Simulation summary

Within PET-MAD-S 1.6 (machine-learned potential), rocksalt SrS (biaxial ε_∥ = +3.6%, (110) plane) is found to have a volume of 29 Å³ per atom. When unstrained SrS (Fm-3m) is measured, the volume is 27.14 Å³/atom (diffraction).
Within PBE, 4H-ZnS (space group P63mc) (+1.5% biaxial strain in the (0001) plane) is found to have a volume of 21 Å³ per atom. Experiment gives unstrained ZnS (4-layer polytype, P63mc) a volume of 19.81 Å³/atom (diffraction).
AlZr2NbO8 (space group I-4) (-1% uniaxial strain along [001]) was studied in r2SCAN, where its volume equals 11 Å³ per atom.
K2TaSbO6 (space group #225) was studied in HSE06, where its theoretical smallest direct gap equals 4.438 eV.
MgCdZn4O6 (space group #8) ([001]–[010] shear strain: +3.6%) was studied in PBEsol, where its mean distance to the nearest neighbour equals 1.981 Å, its shortest distance from Zn to its first shell of neighbours equals 1.937 Å and its longest distance from Zn to its first shell of neighbours equals 1.997 Å.
Within PBE, defect chalcopyrite ZnGa2Se4 (biaxial ε_∥ = +2%, (001) plane) is found to have an electron effective mass of 0.13 electron masses.
Within PET-MAD-S 1.6 (machine-learned potential), SnSeN2S (space group #119) (ε_[110] = +1%, uniaxial) is found to have a volume of 16 Å³ per atom.
Hf2SSeTe2 (space group #156) (ordering with P3m1 symmetry, 40% of pairs unlike) was studied in PET-OMat-S (machine-learned potential) (remark: doubtful: it includes the strain energy of another functional's geometry), where its energy relative to the P3m1 order with 20% unlike pairs equals 0.589 meV/atom.